Experimentally, WS2 (P63/mmc) has a highest zone-centre phonon of 438.3 cm⁻¹ (powder, 300 K, infrared reflectance).
Task: estimate the PBE+D3(BJ) result for hexagonal tungsten disulfide (WS₂) (P6₃/mmc) (remark: without LO-TO splitting).
Answer: highest optical phonon frequency at Γ 438 1/cm